DFT results

ordered Mg<sub>0.5</sub>Zn<sub>0.5</sub>S<sub>0.625</sub>Se<sub>0.375</sub> (space group P3m1); DFT (LDA); theoretical minimum direct energy gap: 1.517 eV
Rb2ZrCl6 (space group R-3), +3.6% biaxial strain in the (11-20) plane, other dimensions held; HSEsol (remark: doubtful: a control may not isolate what it is meant to, or may not be quite as described); theoretical minimum direct energy gap: 4.824 eV
ZnSiN<sub>2</sub> (zinc silicon nitride) (space group R3m); ωB97X; theoretical minimum direct energy gap: 7.298 eV
CsNaOsO<sub>4</sub> (space group I-4); DFT-HSE06; theoretical minimum direct energy gap: 2.642 eV
InAl3As4 (space group Pmm2); HISS; theoretical minimum direct energy gap: 2.258 eV
MgIn<sub>2</sub>Cl<sub>4</sub> (space group C2/m); DD-RSH-CAM; theoretical minimum direct energy gap: 3.840 eV
RbMgH<sub>2</sub>F (space group P4/mmm), +2.25% axial strain along [110] at fixed cross-section; DFT (LDA); theoretical minimum direct energy gap: 1.849 eV
SnSe (space group Cmc21); N12-SX; theoretical minimum direct energy gap: 1.148 eV [experiment: SnSe (orthorhombic, Pnma): smallest direct gap = 1.2 eV (300 K)]
delafossite CuInO2 (space group R-3m); PBEsol+D3(BJ); theoretical minimum direct energy gap: 0.763 eV
RbLi₂CuS₂ (space group I4/mmm); DFT-HSE06; theoretical minimum direct energy gap: 4.165 eV
Hf<sub>3</sub>S<sub>3</sub>Se<sub>2</sub>Te (space group R3); DD-RSH-CAM; theoretical minimum direct energy gap: 2.042 eV
Lu<sub>3</sub>GaC<sub>2</sub>F<sub>4</sub> (space group Cm); DFT-HSE06; theoretical minimum direct energy gap: 2.685 eV
Rb<sub>2</sub>AgF<sub>3</sub> (space group Immm); DD-r2SCANH; theoretical minimum direct energy gap: 6.831 eV
CaWO<sub>4</sub> (calcium tungsten oxide) (space group I4<sub>1</sub>/a), sheared by +2.25% between the [110] and [001] axes; DFT-HSE06; theoretical minimum direct energy gap: 5.827 eV; strain energy E<sub>s</sub>: 0.637 meV per atom; shear component of the stress tensor: 0.690 GPa
GaNbO<sub>4</sub> (gallium orthoniobate) (space group F-43m), +1.5% axial strain along [110] at fixed cross-section; DFT-HSE06; theoretical minimum direct energy gap: 6.531 eV
chalcopyrite silver indium ditelluride, under uniaxial strain of +0.75% in the [110] direction; PBEsol+D3(BJ); theoretical minimum direct energy gap: 0.150 eV [experiment: unstrained AgInTe2 (I-42d): smallest direct gap = 1.12 eV (300 K, absorption)]
Al<sub>2</sub>SiTe (space group I-42d), sheared by +0.75% between the [001] and [100] axes; PBE0; theoretical minimum direct energy gap: 2.228 eV; strain energy E<sub>s</sub>: 0.191 meV per atom; shear component of the stress tensor: 0.310 GPa
RbIn2TlSe4 (space group P-6m2), +2% biaxial strain in the (10-10) plane, other dimensions held; TPSS; theoretical minimum direct energy gap: 1.097 eV
ordered Cs<sub>0.5</sub>Rb<sub>0.5</sub>ZnP (space group P-3m1); DFT-PBEsol; theoretical minimum direct energy gap: 0.728 eV
CsRb<sub>2</sub>YI<sub>6</sub> (space group R3); DFT-r2SCAN; theoretical minimum direct energy gap: 4.061 eV
wurtzite gallium(III) phosphide (space group P6<sub>3</sub>mc), at a pressure of 1.5 GPa; RS-DDH; theoretical minimum direct energy gap: 2.144 eV [experiment: GaP (P63mc): band gap = 2.19 eV (nanostructure, film, 10 K, photoluminescence excitation)]
B20 RuGe; B3PW91 (remark: doubtful); theoretical minimum direct energy gap: 1.088 eV [experiment: band gap = 0.15 eV (B20 cubic, ceramic, electrical resistivity)]
rock-salt BaO (space group Fm-3m), +1% biaxial strain in the (110) plane; DFT-HSE06; theoretical minimum direct energy gap: 3.340 eV; strain energy E<sub>s</sub>: 1.394 meV per atom; average in-plane normal stress (+ tensile, − compressive): 1.300 GPa [experiment: unstrained BaO (NaCl type, Fm-3m): smallest direct gap = 3.98 eV (single crystal, 2 K, direct gap at X point)]
Si<sub>2</sub>C<sub>3</sub> (space group C2/m); DFT-r2SCAN; theoretical minimum direct energy gap: 1.804 eV
HfSnPtS<sub>6</sub> (space group P3m1); rVV10; theoretical minimum direct energy gap: 1.337 eV
Rb<sub>2</sub>AsOF<sub>5</sub> (space group I4mm), +1% (110) biaxial strain; DFT-HSE06; theoretical minimum direct energy gap: 5.472 eV
SnSi<sub>5</sub> (space group I-4m2); DFT-PBEsol; theoretical minimum direct energy gap: 0.196 eV
MgPbCdO2ICl (space group Cm); WC; theoretical minimum direct energy gap: 2.688 eV
In<sub>6</sub>PAs<sub>4</sub>Sb (space group P3m1); TPSSh; theoretical minimum direct energy gap: 0.306 eV
Ga2AlPSb2 (space group Imm2); HSE12; theoretical minimum direct energy gap: 1.167 eV
Na<sub>2</sub>AgF<sub>3</sub> (space group Immm); DFT-r2SCAN; theoretical minimum direct energy gap: 2.687 eV
YScO<sub>3</sub> (yttrium orthoscandate) (space group P2<sub>1</sub>/m), with the lattice vectors of LaScO<sub>3</sub>; GW (G₀W₀@r2SCAN); theoretical minimum direct energy gap: 4.974 eV